DFT results

Q: What does DFT (PBE) give for the Mn-Ru-Al compound MnRuAl in Cmmm?
A: The largest atomic moment is 2.83 μB, the magnetisation is 0.03 T, the size of the spin polarisation at Fermi level is 69 % and the lead of parallel spins over the best other order is -198 meV per magnetic atom.

Task: estimate the r2SCAN meta-GGA result for Mn2Sc2O7 in Fd-3m.
Answer: largest atomic moment 2.53 μB, magnetisation 0.64 T and lead of parallel spins over the best other order 2 meV per magnetic atom

Q: What does HSE06 hybrid DFT give for cubic LaCuO3?
A: The largest atomic moment is 0.98 μB and the magnetisation is 0.00 T.

Task: estimate the r²SCAN+U result for the cesium zinc iron fluoride CsZnFeF6 in Imma.
Answer: largest atomic moment 4.07 μB, magnetisation 0.00 T and lead of parallel spins over the best other order -35 meV per magnetic atom

Task: estimate the r²SCAN+U result for MnSbO2F4 in P1.
Answer: largest atomic moment 3.25 μB, magnetisation 0.00 T and lead of parallel spins over the best other order -4 meV per magnetic atom

Task: estimate the r2SCAN meta-GGA result for the Eu-Pt-Al compound EuPt2Al2 in Fmmm.
Answer: largest atomic moment 6.78 μB, magnetisation 0.85 T, size of the spin polarisation at Fermi level 30 % and lead of parallel spins over the best other order 8 meV per magnetic atom

Task: estimate the r2SCAN meta-GGA result for the Gd-Lu-Fe compound GdLuFe4 in R-3m.
Answer: largest atomic moment 7.58 μB, magnetisation 0.05 T, size of the spin polarisation at Fermi level 66 % and lead of parallel spins over the best other order -121 meV per magnetic atom

Task: estimate the r²SCAN+U result for the sodium calcium manganese oxide NaCaMnO4 in Fdd2 (remark: the magnetic order is undecided).
Answer: largest atomic moment 1.56 μB, magnetisation 0.24 T and lead of parallel spins over the best other order 0.0 meV per magnetic atom

Task: estimate the r²SCAN+rVV10 result for KMn4AsSe3 in Amm2.
Answer: largest atomic moment 3.98 μB, magnetisation 0.00 T and lead of parallel spins over the best other order -459 meV per magnetic atom

Q: What does r²SCAN+rVV10 give for U2SbN2 in I4/mmm?
A: The largest atomic moment is 1.35 μB, the magnetisation is 0.38 T, the size of the spin polarisation at Fermi level is 99 % and the lead of parallel spins over the best other order is 32 meV per magnetic atom.

Q: What does r2SCAN meta-GGA give for full-Heusler Ru2MnSn?
A: The largest atomic moment is 3.63 μB, the magnetisation is 0.00 T, the size of the spin polarisation at Fermi level is 0.0 % and the lead of parallel spins over the best other order is -108 meV per magnetic atom.
Experiment gives Ru2MnSn (Fm-3m) an ordered moment of 3.4 μB (for Mn, 15 K, neutron powder diffraction).

Task: estimate the HSE06 hybrid DFT result for Li2CrO3 in Immm.
Answer: largest atomic moment 1.72 μB, magnetisation 0.48 T and lead of parallel spins over the best other order 231 meV per magnetic atom